| Crystal | Symmetry | experimental value | Theory | Result |
|---|---|---|---|---|
| rhombohedral YGaN2 (yttrium gallium nitride) | R-3m | - | DFT-PBEsol | volume 11.8 Å³/atom |
| rock salt yttrium mononitride | - | - | PET-OMat-S (machine-learned potential) | bulk modulus 154 GPa |
| TiTaSi2 | P-6m2 | - | DFT-PBE | density of states within about 0.2 eV of the Fermi level 0.455 states/eV per atom; mean Fermi velocity 6.336 10⁵ m/s |
| hexagonal NbFe6Ge6 (niobium iron germanide) | P6/mmm | ordered moment 2.05 μB (for Fe, 2 K, powder neutron diffraction) | DFT-PBEsol | density of states within about 0.4 eV of the Fermi level 0.962 states/eV per atom; spin polarisation near the Fermi level -41.01 %; largest spin moment on one atom 1.347 μB |